{"compound": "Ta6C2N", "space_group": "P-31m", "method": "r2SCAN meta-GGA", "shear modulus of elasticity [GPa]": 161, "Young modulus [GPa]": 407}
{"compound": "ScAlO3 perovskite", "method": "r2SCAN meta-GGA", "shear modulus of elasticity [GPa]": 132, "Young modulus [GPa]": 331, "lab value": "shear modulus 140 GPa (perovskite, isotropic aggregate)"}
{"compound": "monoclinic AgTi2NbTe6", "space_group": "C2/m", "method": "r2SCAN meta-GGA", "shear modulus of elasticity [GPa]": 17, "Young modulus [GPa]": 42}
{"compound": "hexagonal ZrTaB4", "space_group": "P6/mmm", "method": "r2SCAN meta-GGA", "shear modulus of elasticity [GPa]": 230, "Young modulus [GPa]": 541}
{"compound": "orthorhombic SrNiO3", "space_group": "Pnma", "method": "r2SCAN meta-GGA", "shear modulus of elasticity [GPa]": 51, "Young modulus [GPa]": 130}
{"compound": "monoclinic Ge2Si2O7", "space_group": "C2/c", "method": "r2SCAN meta-GGA", "shear modulus of elasticity [GPa]": 61, "Young modulus [GPa]": 153}
{"compound": "ZrWSi", "space_group": "Pnma", "method": "r2SCAN meta-GGA", "shear modulus of elasticity [GPa]": 114, "Young modulus [GPa]": 288}
{"compound": "rhombohedral TiTa8V", "space_group": "R-3m", "method": "r2SCAN meta-GGA", "shear modulus of elasticity [GPa]": 53, "Young modulus [GPa]": 145}
{"compound": "tetragonal HfPd3In2", "space_group": "P4/mmm", "method": "r2SCAN meta-GGA", "shear modulus of elasticity [GPa]": 45, "Young modulus [GPa]": 121}
{"compound": "tetragonal Ta4NiAs", "space_group": "I422", "method": "r2SCAN meta-GGA", "shear modulus of elasticity [GPa]": 132, "Young modulus [GPa]": 333}
{"compound": "cubic Lu3InO", "space_group": "Pm-3m", "method": "r2SCAN meta-GGA", "shear modulus of elasticity [GPa]": 47, "Young modulus [GPa]": 121}
{"compound": "tetragonal Ta4NiP", "space_group": "I422", "method": "r2SCAN meta-GGA", "shear modulus of elasticity [GPa]": 145, "Young modulus [GPa]": 362}
{"compound": "tetragonal Ti2MoB2", "space_group": "P4/mbm", "method": "r2SCAN meta-GGA", "shear modulus of elasticity [GPa]": 163, "Young modulus [GPa]": 395}
{"compound": "Ti5B6", "space_group": "Cmmm", "method": "r2SCAN meta-GGA", "shear modulus of elasticity [GPa]": 218, "Young modulus [GPa]": 495}
{"compound": "Sc2Mg2Pt", "space_group": "I4/mmm", "method": "r2SCAN meta-GGA", "shear modulus of elasticity [GPa]": 38, "Young modulus [GPa]": 95}
{"compound": "monoclinic HfTa5Ni6Al6", "space_group": "Cm", "method": "r2SCAN meta-GGA", "shear modulus of elasticity [GPa]": 117, "Young modulus [GPa]": 292}
{"compound": "tetragonal HfRuRh2In2", "space_group": "P4/nmm", "method": "r2SCAN meta-GGA", "shear modulus of elasticity [GPa]": 82, "Young modulus [GPa]": 215}
{"compound": "orthorhombic TiCoB3", "space_group": "Cmcm", "method": "r2SCAN meta-GGA", "shear modulus of elasticity [GPa]": 228, "Young modulus [GPa]": 539}
{"compound": "tetragonal Li2TaIr4Al", "space_group": "P4/mmm", "method": "r2SCAN meta-GGA", "shear modulus of elasticity [GPa]": 106, "Young modulus [GPa]": 275}
{"compound": "theta-CuAl2", "space_group": "I4/mcm", "method": "r2SCAN meta-GGA", "shear modulus of elasticity [GPa]": 43, "Young modulus [GPa]": 114, "lab value": "shear modulus 41.4 GPa (4.2 K, ultrasonic pulse-echo), Young's modulus 105 GPa (body-centred tetragonal)"}
{"compound": "TiTa2V2C3", "space_group": "R-3m", "method": "r2SCAN meta-GGA", "shear modulus of elasticity [GPa]": 146, "Young modulus [GPa]": 367}
{"compound": "Mg2Pd8P", "space_group": "P4/mmm", "method": "r2SCAN meta-GGA", "shear modulus of elasticity [GPa]": 52, "Young modulus [GPa]": 139}
{"compound": "trigonal CaMg2N2", "space_group": "P-3m1", "method": "r2SCAN meta-GGA", "shear modulus of elasticity [GPa]": 82, "Young modulus [GPa]": 198}
{"compound": "Hf6CoGeSb", "space_group": "P-6", "method": "r2SCAN meta-GGA", "shear modulus of elasticity [GPa]": 75, "Young modulus [GPa]": 190}
{"compound": "tetragonal Mg4HgAl2Te8", "space_group": "I-4m2", "method": "r²SCAN+rVV10", "shear modulus of elasticity [GPa]": 15, "Young modulus [GPa]": 39}
{"compound": "tetragonal Be2GeO4", "space_group": "I-42d", "method": "DFT (PBEsol)", "shear modulus of elasticity [GPa]": 98, "Young modulus [GPa]": 247}
{"compound": "TiTa2C", "space_group": "P4/nmm", "method": "DFT (PBEsol)", "shear modulus of elasticity [GPa]": 84, "Young modulus [GPa]": 223}
{"compound": "NbN", "space_group": "P-62m", "method": "r2SCAN meta-GGA", "shear modulus of elasticity [GPa]": 177, "Young modulus [GPa]": 444, "lab value": "NbN (hexagonal epsilon, P63/mmc): Young's modulus 510 GPa (ceramic, 300 K, ultrasonic measurements); NbN (hexagonal epsilon-NbN, P63/mmc): shear modulus 200.5 GPa (ceramic, 300 K, ultrasonic interferometry)"}
{"compound": "hexagonal Hf4AlC3", "space_group": "P63/mmc", "method": "r2SCAN meta-GGA", "shear modulus of elasticity [GPa]": 144, "Young modulus [GPa]": 340}
{"compound": "η-Hf3N2", "method": "r²SCAN+rVV10", "shear modulus of elasticity [GPa]": 154, "Young modulus [GPa]": 377}
{"compound": "trigonal SrCuAlSi2S7", "space_group": "P31", "method": "r2SCAN meta-GGA", "shear modulus of elasticity [GPa]": 16, "Young modulus [GPa]": 42}
{"compound": "tetragonal Ni9AlGe2", "space_group": "P4/mmm", "method": "r2SCAN meta-GGA", "shear modulus of elasticity [GPa]": 103, "Young modulus [GPa]": 265}